Simulation summary

Ba2Cu2BiS5 (barium copper bismuth sulfide) [C2/m], (010) slab, 8.1 Å film | optB88-vdW | work function 4.7 eV
Hf3NbAl2C2 [P3m1], Zn substituting for Al (next to 6 Al, 3 Hf and 3 Nb), 1 in 8 | r2SCAN meta-GGA | density of states within about 0.4 eV of the Fermi level 0.346 states/eV per atom
YGaGe [P3m1], (11-20) surface, 4.1 Å film | r2SCAN+D3(BJ)-ATM | work function 4.3 eV
intermetallic FeCo5(010) slab [Cmmm], 5.3 Å film | HSE06 hybrid DFT | magnetic moment 2.1 μB per atom
Ru2LaSiAs [I4mm], neutral Ru monovacancy, 25-atom cell, from the pure elements | r2SCAN+SOC (remark: doubtful: it includes the strain energy of another functional's geometry) | formation energy 1.8 eV
VMo2NbO8 (vanadium molybdenum niobium oxide) [Cmmm], neutral Mo monovacancy, 24-atom cell | MS1 (remark: not the ground state) | density of states within about 0.4 eV of the Fermi level 0.256 states/eV per atom | spin polarisation near the Fermi level 54.47 % | net spin moment of the cell 4 μB | largest spin moment on one atom 1.755 μB
Pd13Te3 (palladium telluride) [Fd-3m], Cl substitutional on Te (site 2 of 2), 1 in 6 | HSE06 hybrid DFT | substitution energy 2.3 eV
CaZnAsCl [R-3m], sheet, 1 layer | HSEsol | ionization energy 5.3 eV
SnIrPtO6 [Cm] | r2SCAN+D3(BJ) | magnetic moment 0.1 μB per atom
Cd2Zn3O5 (cadmium zinc oxide) [R-3m], Mg substitutional on Zn (site 1 of 2), 1 in 12 | revPBE0 | calculated widest gap near the Fermi level 2.459 eV | calculated gap between filled and empty levels 2.459 eV; vs measured: Cd0.4Zn0.6O (alloy, wurtzite, P63mc): optical gap = 2.95 eV (direct, electrodeposited polycrystalline film, optical transmission)
Rb2Ni3S4 (rubidium nickel sulfide) [Fmmm] | HSE06 hybrid DFT | calculated band gap 2.3 eV
Mo2CoNi2Si4 [Imm2] | DFT (PBEsol) | transverse speed of sound in a polycrystal 3.261 km/s | elastic Debye temperature 455.4 K
MgCdTe2 (magnesium cadmium telluride) [Cm], (010) slab, 9.2 Å film | HSE06 hybrid DFT | electron affinity 3.3 eV
Cs4SSe [R-3m], neutral S vacancy, 24-atom cell, from the pure elements | DFT-LDA (remark: doubtful: it includes the strain energy of another functional's geometry) | formation energy 3.6 eV
HfS3 [P21/m] | HSE06+D3 | lattice constant a 5.079 Å | lattice constant b 3.577 Å | lattice constant c 9.125 Å | β of the conventional cell 96.75 °; vs measured: a = 5.114, b = 3.608, c = 8.974 Å (monoclinic ZrSe3-type, powder XRD, on the paper's own axes)
LaAl3Si (lanthanum aluminum silicide) [I4mm], neutral antisite Al on the Si sublattice, 25-atom cell, from the pure elements | DFT (PBEsol) | formation energy 0.3 eV